DFT results

* HfPt₄Se₉Te (space group P3m1), biaxial ε∥ = +0.8%, (0001) plane: r2SCAN+D3(BJ) lowest ω_opt(Γ) (< 0 if imaginary) 17.18 cm-1
* Zn₂HfSiO₆ (space group R3): DFT (LDA) mean high-frequency relative permittivity 4.497, direction-averaged n(0) 2.121, birefringence n∥ − n⊥ relative to the optic axis -0.033
* MoNiGa (space group Imma): DFT-PBEsol (remark: without LO-TO splitting) top zone-centre optical mode 412 cm-1
* TiAg3 (space group P63/mmc), -1% biaxial strain in the (0001) plane: DFT-PBEsol out-of-plane strain ε⊥ for the (0001) orientation 0.733 %
* Sn₆S₂Se₃Te (space group P2/m): DFT (r2SCAN) lowest ω_opt(Γ) (< 0 if imaginary) -83.27 cm-1
* BaYZn₄ (space group Immm), fixed CaYZn₄ cell: HISS theoretical bandgap energy 0.00 eV
* Sr₃Zn₂O₅ (space group Immm): HISS (remark: doubtful) average electron effective mass 0.63 m_0
* CdI2-type TiTe₂: r2SCAN+D3(BJ) average DOS within approximately ±0.2 eV of the Fermi level 0.428 states/eV per atom, avg. Fermi velocity vF 3.995 10⁵ m/s
* rock-salt PbSe (space group Fm-3m), at 2 GPa: HLE17 theoretical bandgap energy 1.07 eV [experiment: PbSe (Fm-3m) at ambient pressure: band gap = 0.27 eV (powder, diffuse reflectance)]
* Heusler ScCu2In (space group Fm-3m): hybrid DFT (HSE06) cell volume per atom 16.4 Å^3/atom [experiment: volume = 16.09 Å³/atom (diffraction)]
* LuAuTe2 (space group R-3m), on the lattice of ScAuTe2: DFT (r2SCAN) theoretical bandgap energy 0.62 eV
* Ga₃Al₃Sb₄As₂ (space group P3m1): PET-OMat-S (machine-learned potential) enthalpy of formation -0.21 eV per atom
* B₄PAsSb₂ (space group Pmm2): DFT-PBEsol enthalpy of formation 0.16 eV per atom
* F (space group I4/m), at 2 GPa: HSE06+D3(BJ) theoretical Eg^dir 6.712 eV
* AgYTe₂ (space group R3m): vdW-DF-cx enthalpy of formation -0.60 eV per atom
* Zr2CoGe (space group P21/m): HSEsol theoretical bandgap energy 0.00 eV
* Ni3Al2Bi (space group P-6m2): hybrid DFT (HSE06) lowest ω_opt(Γ) (< 0 if imaginary) 103.8 cm-1
* CdZn₃Se₂Te₂ (space group R3m), uniaxial [112̄0] strain of +2.25%: PET-OMat-S (machine-learned potential) elastic strain energy 2.273 meV atom⁻¹, uniaxial tensile stress (negative in compression) 1.154 GPa
* Rb₂CaCl₂I₂ (space group I4/mmm), P = 6 GPa: B3LYP theoretical bandgap energy 5.56 eV
* NaLiCdO₂ (space group C2/m), biaxial ε∥ = +1.5%, (001) plane: HSEsol theoretical Eg^dir 2.414 eV, elastic strain energy 2.382 meV atom⁻¹, ⟨σ∥⟩ (tension positive) 1.985 GPa
* Pb₃ZnSe₂Te₂ (space group R3m): PET-MAD-S 1.6 (machine-learned potential) cell volume per atom 30.5 Å^3/atom
* In2Ga2AsP2Sb (space group P2): HISS cell volume per atom 25.2 Å^3/atom
* MgCdSe₂ (space group Cm): DFT-PBEsol largest normal-mode wavenumber at the simulation cell's Brillouin-zone center 288.8 cm-1, mixing enthalpy with respect to F4̄3m CdSe and F4̄3m MgSe 1.763 meV atom⁻¹
* Pb₂Sn₂SeTe₃ (space group R3m): hybrid DFT (HSE06) (remark: doubtful: it includes the strain energy of another functional's geometry) enthalpy of formation -0.39 eV per atom
* Ga2B2N3Sb (space group R3m): vdW-DF2 average DOS within approximately ±0.2 eV of the Fermi level 0.106 states/eV per atom
* Mg2La2CuAgP4 (space group Cm): hybrid DFT (HSE06) largest normal-mode wavenumber at the simulation cell's Brillouin-zone center 341.2 cm-1, mixing enthalpy with respect to P3m1 MgLaCuP₂ and P3m1 MgLaAgP₂ 0.418 meV atom⁻¹
* Fe₃Ag₃O₄ (space group R3̄m): DFT (r2SCAN) (remark: not the ground state) enthalpy of formation -0.34 eV per atom
* In₃Al₂As₅ (space group Imm2): r2SCAN+D3(BJ) enthalpy of formation -0.46 eV per atom
* CuCd₂GaTe₄ (space group I4̄): HSE12s average electron effective mass 0.10 m_0
* Cs₅CuAs₂ (space group R3̄m): DFT-PBEsol (remark: doubtful) static dielectric constant 18.5
* dehydroxylated pyrophyllite (Al₂Si₄O₁₁), uniaxial [010] strain of -1.5%: rVV10 lowest ω_opt(Γ) (< 0 if imaginary) 52.85 cm-1
* AlNbO₄ (space group Pnc2): DFT-PBEsol cell volume per atom 10.1 Å^3/atom